formula	space group	observed	theory	result
BaH2SiP4O14	P-1, #2	-	DFT (r2SCAN)	second-order elastic constant C44 20.4 GPa; second-order elastic constant C55 45.3 GPa; second-order elastic constant C66 41.4 GPa; second-order elastic constant C14 -8.6 GPa; second-order elastic constant C15 16.1 GPa; second-order elastic constant C16 0.8 GPa
C2H6N8O5	P-1, #2	-	r²SCAN+rVV10	second-order elastic constant C11 26.6 GPa; second-order elastic constant C12 19.2 GPa; second-order elastic constant C13 14.0 GPa; second-order elastic constant C22 31.0 GPa; second-order elastic constant C23 10.8 GPa; second-order elastic constant C33 55.8 GPa
La3FeZn	C2/m, #12	-	DFT (r2SCAN)	second-order elastic constant C44 13.5 GPa; second-order elastic constant C55 9.1 GPa; second-order elastic constant C66 12.5 GPa; second-order elastic constant C15 0.1 GPa; second-order elastic constant C25 5.2 GPa; second-order elastic constant C35 1.7 GPa
YScPd2Ga2	P-3m1, #164	-	DFT (r2SCAN)	second-order elastic constant C11 202 GPa; second-order elastic constant C12 105 GPa; second-order elastic constant C13 66.4 GPa; second-order elastic constant C33 107 GPa; second-order elastic constant C44 31.0 GPa; second-order elastic constant C14 3.0 GPa
ZnAl2Te2Se2	C2, #5	-	r²SCAN+rVV10	second-order elastic constant C46 0.0 GPa
Y5ZnS4	I4/m, #87	-	DFT (r2SCAN)	second-order elastic constant C16 21.8 GPa
LaMg3Al8	P3m1, #156	-	DFT (r2SCAN)	second-order elastic constant C11 107 GPa; second-order elastic constant C12 49.5 GPa; second-order elastic constant C13 46.3 GPa; second-order elastic constant C33 116 GPa; second-order elastic constant C44 36.8 GPa; second-order elastic constant C14 3.2 GPa
ZrCo4Ge6	I-42m	-	DFT (r2SCAN)	second-order elastic constant C11 259 GPa; second-order elastic constant C12 79.0 GPa; second-order elastic constant C13 102 GPa; second-order elastic constant C33 277 GPa; second-order elastic constant C44 71.2 GPa; second-order elastic constant C66 16.2 GPa
Ba3CoSb2O9	P63/mmc	C11 173 GPa (single crystal, 100 K, ultrasonic pulse time of flight)	r²SCAN+U	second-order elastic constant C11 194 GPa; second-order elastic constant C12 79.2 GPa; second-order elastic constant C13 62.9 GPa; second-order elastic constant C33 233 GPa; second-order elastic constant C44 28.3 GPa
TlAlF4	P4/mmm, #123	-	DFT (r2SCAN)	second-order elastic constant C11 178 GPa; second-order elastic constant C12 34.8 GPa; second-order elastic constant C13 33.9 GPa; second-order elastic constant C33 91.0 GPa; second-order elastic constant C44 17.0 GPa; second-order elastic constant C66 36.8 GPa
K3Ni2F7	I4/mmm, #139	-	r²SCAN+U	second-order elastic constant C11 132 GPa; second-order elastic constant C12 33.0 GPa; second-order elastic constant C13 33.8 GPa; second-order elastic constant C33 114 GPa; second-order elastic constant C44 22.2 GPa; second-order elastic constant C66 31.7 GPa
K2Ni(NO3)4	Cc, #9	-	r²SCAN+U	second-order elastic constant C11 37.1 GPa; second-order elastic constant C12 15.0 GPa; second-order elastic constant C13 17.5 GPa; second-order elastic constant C22 28.4 GPa; second-order elastic constant C23 15.1 GPa; second-order elastic constant C33 36.2 GPa
InV2O5	Cmcm	-	r²SCAN+U	second-order elastic constant C44 76.0 GPa; second-order elastic constant C55 65.4 GPa; second-order elastic constant C66 42.7 GPa
K3NaMo2O8	C2/c, #15	-	DFT (r2SCAN)	second-order elastic constant C11 45.7 GPa; second-order elastic constant C12 25.8 GPa; second-order elastic constant C13 9.4 GPa; second-order elastic constant C22 57.9 GPa; second-order elastic constant C23 16.3 GPa; second-order elastic constant C33 80.2 GPa
Cu2ZrSe2S	C2/m, #12	-	DFT (r2SCAN)	second-order elastic constant C11 111 GPa; second-order elastic constant C12 39.1 GPa; second-order elastic constant C13 39.0 GPa; second-order elastic constant C22 119 GPa; second-order elastic constant C23 37.5 GPa; second-order elastic constant C33 69.5 GPa
La2PdPt	P2_1/m, #11	-	DFT (r2SCAN)	second-order elastic constant C11 96.7 GPa; second-order elastic constant C12 75.1 GPa; second-order elastic constant C13 63.5 GPa; second-order elastic constant C22 103 GPa; second-order elastic constant C23 67.9 GPa; second-order elastic constant C33 103 GPa
C13H12Br2N4OPb	P-1	-	r²SCAN+rVV10	second-order elastic constant C45 1.9 GPa; second-order elastic constant C46 3.1 GPa; second-order elastic constant C56 -3.1 GPa
VCr5Si2	P-4m2, #115	-	DFT (r2SCAN)	second-order elastic constant C11 413 GPa; second-order elastic constant C12 44.1 GPa; second-order elastic constant C13 58.1 GPa; second-order elastic constant C33 400 GPa; second-order elastic constant C44 147 GPa; second-order elastic constant C66 146 GPa
C20H16N4O16Yb2	P-1	-	r²SCAN+rVV10	second-order elastic constant C45 -1.8 GPa; second-order elastic constant C46 -3.2 GPa; second-order elastic constant C56 6.6 GPa
C6H7NS	Pc, #7	-	r²SCAN+rVV10	second-order elastic constant C44 7.1 GPa; second-order elastic constant C55 8.6 GPa; second-order elastic constant C66 4.6 GPa; second-order elastic constant C15 13.6 GPa; second-order elastic constant C25 6.0 GPa; second-order elastic constant C35 3.5 GPa
Ag5SbSe4	Immm, #71	-	DFT (r2SCAN)	second-order elastic constant C11 75.6 GPa; second-order elastic constant C12 48.4 GPa; second-order elastic constant C13 40.0 GPa; second-order elastic constant C22 82.1 GPa; second-order elastic constant C23 45.3 GPa; second-order elastic constant C33 108 GPa
Mg3Cu4Ge2	P-62m	-	DFT (r2SCAN)	second-order elastic constant C11 143 GPa; second-order elastic constant C12 71.5 GPa; second-order elastic constant C13 61.2 GPa; second-order elastic constant C33 144 GPa; second-order elastic constant C44 28.3 GPa
LiMnSb	P4/nmm, #129	-	DFT (r2SCAN)	second-order elastic constant C11 78.6 GPa; second-order elastic constant C12 12.7 GPa; second-order elastic constant C13 23.6 GPa; second-order elastic constant C33 63.5 GPa; second-order elastic constant C44 27.8 GPa; second-order elastic constant C66 19.2 GPa
BaSn(PO4)2	P-3, #147	-	DFT (r2SCAN)	second-order elastic constant C15 -2.2 GPa
NbIrGe	Pnma, #62	-	DFT (r2SCAN)	second-order elastic constant C44 96.4 GPa; second-order elastic constant C55 117 GPa; second-order elastic constant C66 121 GPa
Rb3Sn2(SO4)2Cl3	C2/m, #12	-	DFT (r2SCAN)	second-order elastic constant C44 9.7 GPa; second-order elastic constant C55 8.7 GPa; second-order elastic constant C66 9.3 GPa; second-order elastic constant C15 -1.7 GPa; second-order elastic constant C25 1.2 GPa; second-order elastic constant C35 -1.6 GPa
NiSi	Pmmn, #59	-	DFT (r2SCAN)	second-order elastic constant C44 138 GPa; second-order elastic constant C55 128 GPa; second-order elastic constant C66 128 GPa
V12CrGa3	Pmmm	-	DFT (r2SCAN)	second-order elastic constant C11 284 GPa; second-order elastic constant C12 99.4 GPa; second-order elastic constant C13 114 GPa; second-order elastic constant C22 317 GPa; second-order elastic constant C23 110 GPa; second-order elastic constant C33 300 GPa
Ru5RhAl6	Cmmm, #65	-	DFT (r2SCAN)	second-order elastic constant C44 134 GPa; second-order elastic constant C55 133 GPa; second-order elastic constant C66 100 GPa
TiGeSe3	P-1	-	r²SCAN+rVV10	second-order elastic constant C11 116 GPa; second-order elastic constant C12 32.5 GPa; second-order elastic constant C13 12.8 GPa; second-order elastic constant C22 113 GPa; second-order elastic constant C23 13.1 GPa; second-order elastic constant C33 36.5 GPa
Ca4CuGa	I422, #97	-	DFT (r2SCAN)	second-order elastic constant C11 50.7 GPa; second-order elastic constant C12 26.7 GPa; second-order elastic constant C13 17.9 GPa; second-order elastic constant C33 50.6 GPa; second-order elastic constant C44 12.7 GPa; second-order elastic constant C66 13.4 GPa
C14H17ClN2	P-1, #2	-	r²SCAN+rVV10	second-order elastic constant C45 -0.3 GPa; second-order elastic constant C46 -0.4 GPa; second-order elastic constant C56 0.2 GPa